When cubic tantalum monocarbide is calculated with PET-OMAD-S (machine-learned potential), the incompressibility is 307 GPa. Experimentally, it has a bulk modulus of 283 GPa (rock salt, single crystal, from measured single-crystal elastic constants). When Nb2MoSi6 [Immm, orthorhombic] is calculated with PET-OMat-S (machine-learned potential), the incompressibility is 175 GPa. We ran optB88-vdW on cubic perovskite yttrium orthoaluminate [Pm-3m, cubic] and found that its incompressibility is 212 GPa. Experimentally, YAlO3 (GdFeO3-type perovskite, Pnma) has a bulk modulus of 192 GPa (isothermal, from high-pressure compression). When hafnium orthosilicate (HfSiO4) [Cmmm, orthorhombic] is calculated with DFT (PBEsol), the incompressibility is 257 GPa. We ran rev-vdW-DF2 on BaBrI [P3m1] and found that its incompressibility is 12 GPa. We ran PET-OMat-S (machine-learned potential) on ZrNb4AlN6 [P3m1, trigonal] and found that its incompressibility is 263 GPa. When TiNbS4 [Cmmm, orthorhombic] is calculated with MACE-MPA-0 (machine-learned potential) (remark: doubtful: the cell is unstable against strain in DFT), the incompressibility is 79 GPa. We ran DFT (PBEsol) on fcc iridium and found that its incompressibility is 391 GPa. Experiment gives Ir (Fm-3m) a bulk modulus of 358 GPa (fcc). When SiFe2Al [Fm-3m, cubic] is calculated with DFT (PBEsol), the incompressibility is 235 GPa. We ran DFT (PBE) on Zn2La [Fd-3m, cubic] and found that its incompressibility is 58 GPa. We ran rigid-ion Morse (force field) on Mg2Zn5O7 [Cm, monoclinic] and found that its incompressibility is 142 GPa. When ordered Hf0.5Zr0.5O2 [Pmmn, orthorhombic] is calculated with r2SCAN+D3(BJ)-ATM, the incompressibility is 200 GPa. We ran PET-OMat-S (machine-learned potential) on Al6PAs5 [P3m1, trigonal] and found that its incompressibility is 70 GPa. We ran DFT (PBEsol) on CsCdCl3 [R3m] (on the lattice of CsGeCl3) and found that its incompressibility is 29 GPa. When SbGa3N4 [Pm, monoclinic] is calculated with PET-MAD-S 1.6 (machine-learned potential), the incompressibility is 124 GPa. When wurtzite aluminum nitride (on the lattice of GaN) is calculated with DFT (PBEsol), the incompressibility is 144 GPa. When AlN (wurtzite, P63mc) is measured, the bulk modulus is 208 GPa (powder, high-pressure XRD). We ran PET-OMAD-S (machine-learned potential) on WTiRh3Al7 [P312, trigonal] and found that its incompressibility is 144 GPa. When rhombohedral graphite (carbon) [R-3m, rhombohedral] (started as C2/m) is calculated with rev-vdW-DF2, the incompressibility is 159 GPa. Experiment gives C (diamond, Fd-3m) a bulk modulus of 460 GPa. When Hg6S5Se [P3m1, trigonal] is calculated with PET-MAD-S 1.6 (machine-learned potential), the incompressibility is 53 GPa. When NbZr3O8 [I4/mmm, tetragonal] is calculated with MACE-MPA-0 (machine-learned potential), the incompressibility is 237 GPa. When SnPtS4 [P3m1, trigonal] is calculated with r2SCAN+D3(BJ), the incompressibility is 43 GPa. We ran DFT (PBEsol) on Rb2AgInBr6 [Fm-3m] and found that its incompressibility is 29 GPa. When CuFeZr2O6 [R3, rhombohedral] is calculated with rigid-ion Morse (force field), the incompressibility is 150 GPa. We ran CHGNet 0.3.0 (machine-learned potential) on LuIn3 [Pm-3m, cubic] and found that its incompressibility is 58 GPa.